Calculated properties

r²SCAN gives LuInRb$_2$S$_4$ [P2/m, #10] a crystal density of 4.727 g/cm³, an average nearest-neighbor distance of 2.836 Å, an a-axis lattice constant of 6.875 Å, a b-axis lattice constant of 3.942 Å, a lattice constant c of 7.981 Å and a β (conventional cell) of 107.0 degrees.
r²SCAN gives Co$_2$MnVTa$_2$ [C2/m, #12] (remark: doubtful) a crystal density of 12.09 g/cm³, an average nearest-neighbor distance of 2.528 Å, an a-axis lattice constant of 8.262 Å, a b-axis lattice constant of 4.942 Å, a lattice constant c of 4.766 Å and a β (conventional cell) of 124.3 degrees.
r²SCAN predicts that Hf2Mo2CN2 [Imm2] has a crystal density of 11.40 g/cm³, an average nearest-neighbor distance of 2.154 Å, an a-axis lattice constant of 4.372 Å, a b-axis lattice constant of 4.458 Å, a lattice constant c of 8.802 Å and a d$_{avg}$ (Mo site to first-shell neighbours) of 2.194 Å.
r²SCAN gives CuAgAuPd [I$\bar{4}$m2, #119] (remark: doubtful) a crystal density of 12.87 g/cm³.
rVV10 predicts that Sb$_3$Se$_2$ [I4/mmm, #139] has a crystal density of 6.227 g/cm³, an average nearest-neighbor distance of 2.987 Å, an a-axis lattice constant of 3.942 Å, a lattice constant c of 17.96 Å and a d$_{avg}$ (Sb site to first-shell neighbours) of 3.489 Å.
r²SCAN predicts that ilmenite-type NaNbO3 [R-3] has a crystal density of 4.251 g/cm³, an average nearest-neighbor distance of 1.983 Å, an a-axis lattice constant of 5.342 Å, a lattice constant c of 15.54 Å and an average distance from Na to its 6 nearest neighbors of 2.401 Å. Experimentally, it has a = 5.335, c = 15.611 Å (powder, Powder X-ray Rietveld refinement). Experimentally, NaNbO3 (Pbcm) has a density of 4.57 g/cm³ (theoretical (X-ray) density).
HSE06 predicts that KCl3 [R-3m] has a crystal density of 1.515 g/cm³ and an average nearest-neighbor distance of 2.501 Å.
PBEsol predicts that ordered AlP$_{0.5}$Sb$_{0.5}$ [C2/m, #12] has a crystal density of 4.449 g/cm³, an average nearest-neighbor distance of 2.610 Å, an a-axis lattice constant of 6.335 Å, a b-axis lattice constant of 3.686 Å, a lattice constant c of 6.956 Å and a β (conventional cell) of 108.2 degrees.
r²SCAN predicts that Na2AcLaSe4 [P2/m] has a crystal density of 5.100 g/cm³, an average nearest-neighbor distance of 3.065 Å, an a-axis lattice constant of 7.398 Å, a b-axis lattice constant of 4.439 Å, a lattice constant c of 7.692 Å and a β (conventional cell) of 110.3 degrees.
PBEsol gives PbO$_2$ (plumbic oxide) [Pnma, #62] a crystal density of 9.891 g/cm³, an average nearest-neighbor distance of 2.220 Å, an a-axis lattice constant of 8.126 Å, a b-axis lattice constant of 3.504 Å, a lattice constant c of 5.642 Å and a shortest Pb–X distance (X any atom) of 2.206 Å. Experiment gives PbO2 (plattnerite (tetragonal), P42/mnm) a density of 9.4 g/cm³.
r²SCAN predicts that AuRh$_3$Ta$_2$ [Pm, #6] has a crystal density of 15.41 g/cm³, an average nearest-neighbor distance of 2.661 Å, an average distance from Rh to its 12 nearest neighbors of 2.786 Å and an average distance from Au to its 12 nearest neighbors of 2.839 Å.
r²SCAN predicts that TlAgS$_2$ [P$\bar{4}$m2, #115] has a crystal density of 6.082 g/cm³, an average nearest-neighbor distance of 2.546 Å, an a-axis lattice constant of 4.134 Å, a lattice constant c of 6.012 Å and an average nearest-neighbor distance at the 4-coordinate Tl site of 2.575 Å.
r²SCAN gives ordered Al$_{0.5}$In$_{0.5}$P [Pmn2$_1$, #31] a crystal density of 3.693 g/cm³, an average nearest-neighbor distance of 2.406 Å, an a-axis lattice constant of 4.006 Å, a b-axis lattice constant of 6.961 Å, a lattice constant c of 6.571 Å and an average nearest-neighbor distance at the 4-coordinate In site of 2.534 Å.
HSE06 predicts that PbB$_2$HfSe$_6$ [R$\bar{3}$, #148] has a crystal density of 5.754 g/cm³, an average nearest-neighbor distance of 2.133 Å, an a-axis lattice constant of 6.472 Å, a lattice constant c of 21.03 Å and a d$_{avg}$ (Se site to first-shell neighbours) of 1.947 Å.
HSE06 predicts that RbCs$_2$Cl$_3$ [P$\bar{3}$m1, #164] has a crystal density of 3.072 g/cm³, an average nearest-neighbor distance of 3.434 Å, an a-axis lattice constant of 4.880 Å, a lattice constant c of 11.99 Å and an average nearest-neighbor distance at the 6-coordinate Cl site of 3.456 Å.
r²SCAN predicts that ZnPtSc [Cmcm, #63] has a crystal density of 9.887 g/cm³, an average nearest-neighbor distance of 2.676 Å, an a-axis lattice constant of 4.233 Å, a lattice constant c of 5.240 Å and an average nearest-neighbor distance at the 15-coordinate Sc site of 3.093 Å. Measurements on it find a = 4.253, b = 9.184, c = 5.233 Å (single crystal, single-crystal X-ray diffraction, on the paper's own axes).
r²SCAN gives Ga$_2$Se$_3$ (gallium sesquiselenide) [R$\bar{3}$c, #167] a crystal density of 5.803 g/cm³, an average nearest-neighbor distance of 2.532 Å, an a-axis lattice constant of 6.505 Å, a lattice constant c of 17.64 Å and an average nearest-neighbor distance at the 4-coordinate Se site of 2.609 Å.
r²SCAN predicts that ordered CaSe$_{0.5}$Te$_{0.5}$ [P4/mmm, #123] has a crystal density of 4.026 g/cm³, an average nearest-neighbor distance of 3.092 Å, an a-axis lattice constant of 4.373 Å, a lattice constant c of 6.184 Å and an average nearest-neighbor distance at the 6-coordinate Ca site of 3.092 Å.
PBEsol predicts that RhBa$_2$ [Fm$\bar{3}$m, #225] has a crystal density of 6.276 g/cm³, an average nearest-neighbor distance of 3.189 Å, an a-axis lattice constant of 7.366 Å and an average nearest-neighbor distance at the 4-coordinate Ba site of 3.189 Å.
r2SCAN+rVV10 gives Sn$_3$TaS$_5$Te$_2$Se [Pm, #6] a crystal density of 5.505 g/cm³, an average nearest-neighbor distance of 2.580 Å, an a-axis lattice constant of 6.275 Å, a b-axis lattice constant of 3.735 Å, a lattice constant c of 13.28 Å and a β (conventional cell) of 91.36 degrees.
r²SCAN predicts that Pt$_3$ScMg$_2$ [P4/mmm, #123] has a crystal density of 11.55 g/cm³, an average nearest-neighbor distance of 2.764 Å, an a-axis lattice constant of 3.307 Å, a lattice constant c of 8.924 Å and an average nearest-neighbor distance at the 14-coordinate Pt site of 2.954 Å.
r²SCAN predicts that MoP [Pnma] has a crystal density of 7.247 g/cm³, an average nearest-neighbor distance of 2.456 Å, an a-axis lattice constant of 5.729 Å, a b-axis lattice constant of 3.253 Å, a lattice constant c of 6.243 Å and a shortest Mo–X distance (X any atom) of 2.456 Å. In the lab, MoP (P-6m2) shows a density of 7.34 g/cm³.
r²SCAN predicts that ScPd2Al3 [P6/mmm] has a crystal density of 5.653 g/cm³, an average nearest-neighbor distance of 2.653 Å, an a-axis lattice constant of 5.248 Å, a lattice constant c of 4.172 Å and an average nearest-neighbor distance at the 6-coordinate Pd site of 2.578 Å.
r²SCAN gives YbNi2Si2 [I4/mmm] a crystal density of 7.851 g/cm³, an average nearest-neighbor distance of 2.430 Å and a d$_{max}$ from Yb to its first coordination shell of 3.089 Å.
r²SCAN predicts that ordered AlP$_{0.75}$Sb$_{0.25}$ [Amm2, #38] has a crystal density of 2.966 g/cm³, an average nearest-neighbor distance of 2.410 Å, an a-axis lattice constant of 3.994 Å, a b-axis lattice constant of 8.000 Å, a lattice constant c of 11.30 Å and an average nearest-neighbor distance at the 4-coordinate Al site of 2.450 Å.
HSE06 predicts that ordered AgGaTe$_{1.5}$S$_{0.5}$ [C2, #5] has a crystal density of 5.635 g/cm³, an average nearest-neighbor distance of 2.504 Å, an a-axis lattice constant of 13.05 Å, a b-axis lattice constant of 6.301 Å, a lattice constant c of 6.168 Å and a β (conventional cell) of 116.5 degrees.
r²SCAN predicts that SnHgAg$_2$Te$_4$ [I$\bar{4}$2m, #121] has a crystal density of 6.382 g/cm³, an average nearest-neighbor distance of 2.791 Å, an a-axis lattice constant of 6.473 Å, a lattice constant c of 12.98 Å and an average nearest-neighbor distance at the 4-coordinate Ag site of 2.776 Å.
r²SCAN gives La$_4$O$_2$TeS$_3$ [Cm, #8] a crystal density of 5.576 g/cm³, an average nearest-neighbor distance of 2.624 Å, an a-axis lattice constant of 13.60 Å, a b-axis lattice constant of 6.049 Å, a lattice constant c of 6.698 Å and a β (conventional cell) of 118.7 degrees.
r²SCAN gives ZrV5O3 [P31m] a crystal density of 6.403 g/cm³, an average nearest-neighbor distance of 2.061 Å, an a-axis lattice constant of 4.811 Å, a lattice constant c of 5.097 Å and a d$_{avg}$ (V site to first-shell neighbours) of 2.590 Å.
r²SCAN gives ordered YSi$_{0.5}$Ge$_{0.5}$ [Amm2, #38] a crystal density of 5.206 g/cm³, an average nearest-neighbor distance of 2.776 Å, an average distance from Si to its 2 nearest neighbors of 2.588 Å and an average distance from Ge to its 2 nearest neighbors of 2.588 Å.
PBEsol gives Li$_3$HF$_2$ [C2/c, #15] a crystal density of 2.061 g/cm³, an average nearest-neighbor distance of 1.993 Å, an a-axis lattice constant of 4.911 Å, a b-axis lattice constant of 8.498 Å, a lattice constant c of 4.900 Å and a β (conventional cell) of 109.5 degrees.
r²SCAN gives Al$_5$InAs$_6$ [P3m1, #156] a crystal density of 4.073 g/cm³, an average nearest-neighbor distance of 2.474 Å, an a-axis lattice constant of 4.053 Å, a lattice constant c of 20.04 Å and a d$_{avg}$ (As site to first-shell neighbours) of 2.484 Å.